TlIn2H3F6 (C2/m) by DFT (r2SCAN) -> V/N 19.0 Å^3/atom
L10 VIr (P4/mmm), biaxially strained by +1% in the (100) plane by revTPSS -> V/N 13.7 Å^3/atom [lab value: unstrained VIr (P4/mmm): volume = 13.79 Å³/atom (diffraction)]
LiCu3 (R-3m) by DFT (PBEsol) -> V/N 11.4 Å^3/atom
YSF (Pnma) by PET-MAD-S 1.6 (machine-learned potential) -> V/N 20.5 Å^3/atom [lab value: YSF (P63/mmc): volume = 19.75 Å³/atom (diffraction)]
Ti2TaN3 (I4/mmm) by PET-OMAD-S (machine-learned potential) -> V/N 9.7 Å^3/atom
Sc2TiN2 (R-3m) by DFT-LDA -> V/N 12.5 Å^3/atom
GaSb-I by DFT-LDA -> V/N 27.8 Å^3/atom
Ca2InGaN2 (P4mm), at 3 GPa by SevenNet-0 (machine-learned potential) -> V/N 16.8 Å^3/atom